compound; symmetry; system; experiment; theory; theoretical band gap [eV]
monoclinic PbMg2CdZn2Se6; Cm; -; -; evGW0@r2SCAN; 2.57
tetragonal HfZrSi2As2; P4mm; -; -; HSE12s; 0.00
rhombohedral HgSnF6; R-3; in the HgPbF6 lattice; -; DFT-HSE06; 4.42
orthorhombic InGa4As2Sb3; Imm2; (001)-plane biaxial strain: -1%; -; DFT (LDA); 0.00
orthorhombic ZrMoNiSi3; Amm2; -; -; HSEsol; 0.00
TaPd2P2; P-3m1; on the lattice of ZrPd2P2; -; DFT-HSE06; 0.00
rhombohedral ordered InP0.5Sb0.5; R3m; -; -; DFT-HSE06; 0.00
monoclinic ScSeF; C2/m; (001)-plane biaxial strain: +1.5%; -; HSE06+D3; 2.77
tetragonal BeCuAgGeSe4; I-4; -; -; DFT-HSE06; 0.81
orthorhombic InGaAl3Sb5; Imm2; -; -; DFT-HSE06; 1.28
tetragonal TiNbMoAl; P4mm; -; -; HSEsol; 0.00
rhombohedral Ga5N3Sb2; R3m; -; -; AM05; 0.00
rhombohedral CaY2SnO6; R3; (10-10)-plane biaxial strain: +4.5%; -; DFT-PBEsol; 3.20
monoclinic ordered SiTe1.5S0.5; C2; -; -; mBJ; 1.68
tetragonal CaYPt2; P4/mmm; -0.75% [001] uniaxial strain; -; DFT-PBEsol; 0.00
GaAlPBi; P3m1; -; -; DFT-PBEsol; 0.00
monoclinic ZrTiSb2O; C2/m; -; -; HISS+SOC; 0.00
orthorhombic Mg2CdZnTe4; Amm2; -; -; DFT-PBEsol; 1.35
rhombohedral BaSnF6; R-3m; -; -; LDA+SOC; 4.99
Cs2Pd2PtSe4; Fmmm; -0.75% biaxial strain in the (010) plane; -; rev-vdW-DF2; 1.01
orthorhombic AgZrTa; Cmme; -; -; DFT-r2SCAN; 0.00
tetragonal Cu2ZnSnS4; I-4; (001)-plane biaxial strain: +2.4%; -; DFT-HSE06; 1.35
Ge2N2O; Imm2; +1.6% biaxial strain in the (001) plane, other dimensions held; -; SCAN0; 4.83
hexagonal YRh2Zn3; P6/mmm; -; -; DFT-r2SCAN; 0.00
cubic Rb2LiScCl6; Fm-3m; -; -; GW (G0W0@r2SCAN); 7.24
rhombohedral NaScBi2O6; R3; (0001)-plane biaxial strain: -3%; -; DFT-HSE06; 2.02
FeAl; Imma; at 6 GPa; FeAl (Pm-3m) at ambient pressure: band gap = 0 eV (metallic, no gap); DFT-HSE06; 0.00
rhombohedral CdB2SiO6; R-3; -; -; vdW-DF2; 4.38
tetragonal Au2InAlTe4; I-4; in the Ag2InAlTe4 lattice; -; DFT-PBEsol; 0.00
cubic V6CoPd; Pm-3; -; -; DFT-PBEsol; 0.00
cubic HfAl7; Fm-3m; -; -; DFT-HSE06; 0.00
AlBP2; P3m1; -2% uniaxial strain along [11-20]; -; PBEsol+D3(BJ); 0.00